Simulation summary

Calculations on Pb$_{4}$CdS$_{5}$ (space group I4/mmm, No. 139) (using the CdPb$_{4}$Se$_{5}$ cell parameters) with vdW-DF3-opt1 yield a calculated electronic band gap of 0.9 eV.
Calculations on a two-dimensional (2D) nanosheet of Mo$_{2}$WS$_{6}$ with HSE06 yield a calculated electronic band gap of 2.1 eV.
Calculations on BaAg2AlSe4 (space group I222) with optB86b-vdW yield a calculated electronic band gap of 0.0 eV.
Calculations on TaMoS$_{4}$ (space group P$\bar{6}$m2, No. 187) (under uniaxial strain of -1% in the [0001] direction) with r2SCAN-L yield a calculated electronic band gap of 0.0 eV.
Calculations on Li2O (space group Pnma) (-1.5% uniaxial strain along [001]) with r2SCAN0 yield a calculated electronic band gap of 9.1 eV. In the lab, unstrained Li2O (Fm-3m) shows a band gap of 8.0 eV.
Calculations on ordered TiBr$_{1.5}$Cl$_{0.5}$I (space group Pm, No. 6) with PBEsol+DMFT yield a calculated electronic band gap of 0.0 eV.
With HSE06, we obtain for ordered Cs$_{2}$Rb$_{0.5}$K$_{0.5}$As (space group P$\bar{6}$2m, No. 189) a calculated electronic band gap of 0.5 eV.
Calculations on MoY$_{6}$O$_{12}$ (space group R$\bar{3}$, No. 148) with B1WC yield a calculated electronic band gap of 3.8 eV.